First-principles data

According to r2SCAN+D4, rock-salt MnO (space group Fm-3m) has a unit-cell parameter a of 4.403 Å. In the lab, it shows a = 4.445 Å (rock salt, 299 K, X-ray diffraction). According to AM05, monoclinic Sm2O3 has an atomic volume of 15 A^3/atom. Experiment gives it a volume of 14.97 Å³/atom (diffraction). According to hybrid DFT (HSE06), β-LiGaO2 has a static dielectric constant ε_0 of 7. Measurements on it find a static permittivity of 8.5 (for longitudinal-wave transducer element). At the DFT-PBE level, cubic ZrO2 (space group Fm-3m) shows an enthalpy of formation of -3.3 eV per atom. In experiments on ZrO2 (phase not stated), the formation enthalpy is -1101 kJ/mol (298 K). According to r2SCAN+D4, rock-salt LiBr (space group Fm-3m) has a single-crystal elastic constant C33 of 50.9 GPa, a single-crystal elastic constant C44 of 21.8 GPa and a single-crystal elastic constant C66 of 21.8 GPa. Experiment gives LiBr (Fm-3m) a C44 of 19.3 GPa (295 K). According to PBE0, BaMn2As2 (space group I4/mmm) (on the r2SCAN structure) has a calculated lowest direct bandgap of 1.98 eV. At the vdW-DF3-opt2 level, bcc Ba shows a single-crystal elastic constant C33 of 12.9 GPa, a single-crystal elastic constant C44 of 11.1 GPa and a single-crystal elastic constant C66 of 11.1 GPa. Experimentally, it has a C44 of 9.5 GPa (300 K, inelastic neutron scattering). At the SCAN level, VCl3 (space group R-3) (remark: in its own antiferromagnetic order) shows a net magnetization of 0.0 Bohr magnetons per atom. According to DFT (LDA), Tl3PS4 (space group Pnma) has a unit-cell parameter a of 8.550 Å, a unit cell dimension b of 10.396 Å and a unit cell dimension c of 8.796 Å. In experiments on Tl3PS4 (Pnma), a = 8.733, b = 10.849, c = 8.959 Å (diffraction, on the paper's own axes). At the AM05 level, RbSb (space group P212121) shows an atomic volume of 44 A^3/atom. In experiments on RbSb (P212121), the volume is 42.17 Å³/atom (diffraction). At the LAK level, AlH3 (space group R-3c) shows an atomic volume of 9 A^3/atom. Experimentally, AlH3 (Pnnm) has a volume of 9.52 Å³/atom (293 K, diffraction). At the PBE0 level, CaB6 (space group Pm-3m) shows a single-crystal elastic constant C33 of 460 GPa, a single-crystal elastic constant C44 of 44.4 GPa and a single-crystal elastic constant C66 of 44.4 GPa. At the optB88-vdW level, LuCo3 (space group R-3m) shows a unit-cell parameter a of 4.901 Å and a unit cell dimension c of 24.018 Å. As measured, it has a = 4.955, c = 24.101 Å (PuNi3 type, X-ray diffraction). At the HSEsol level, tetragonal BiOBr (space group P4/nmm) (remark: without LO-TO splitting) shows a highest optical phonon frequency at Γ of 495 1/cm. According to LAK, Tl3AsSe3 (space group R3m) has a compression modulus of 17 GPa. According to rev-vdW-DF2, Sr2SnSe5 (space group P21212) has a calculated VBM–CBM gap of 0.8 eV. At the DFT-PBEsol level, ilmenite FeTiO3 (space group R-3) shows an enthalpy of formation of -2.3 eV per atom. As measured, it has a formation enthalpy of -1207.1 kJ/mol (298 K). According to r2SCAN+rVV10, K2SO4 (space group Pnma) (remark: the highest of several in any direction) has a LO phonon frequency at Γ of 1190 1/cm. At the hybrid DFT (HSE06) level, Nb5Si3 (space group I4/mcm) shows a unit-cell parameter a of 6.552 Å and a unit cell dimension c of 11.860 Å. In experiments on it, a = 6.583 Å (α, tetragonal). According to vdW-DF-cx, 2-MnP4 has a unit-cell parameter a of 5.085 Å, a unit cell dimension b of 5.795 Å, a unit cell dimension c of 5.831 Å, an angle between the b and c axes of 107.34 degrees, a lattice angle β of 115.94 degrees and a unit-cell parameter γ of 93.96 degrees. Experimentally, it has a = 5.861, b = 5.104, c = 5.836 Å (diffraction, on the paper's own axes). According to OFR2, VAu2 (space group Cmcm) (remark: in its own antiferromagnetic order) has a net magnetization of 0.0 Bohr magnetons per atom. At the r2SCANh level, cubic double perovskite Ba2MgWO6 shows an optical permittivity ε_opt of 4.06. According to r2SCAN+rVV10, Al2W3O12 (space group Pbcn) (remark: the highest of several in any direction) has a LO phonon frequency at Γ of 1065 1/cm. According to RPBE, Na2CdGe2S6 (space group Cc) (remark: it relaxed far from the starting structure) has an atomic volume of 29 A^3/atom. Experiment gives it a volume of 23.99 Å³/atom (296 K, diffraction).